K2Ga3 (I4/mmm): calculated and measured properties

Lattice constant c: calculated: DFT (LDA) 14.16 Å; DFT (r2SCAN) 14.68 Å | experiment: 14.815 Å (X-ray diffraction)
Lattice constant a: calculated: DFT (LDA) 5.972 Å; DFT (r2SCAN) 6.1 Å | experiment: 6.138 Å (X-ray diffraction)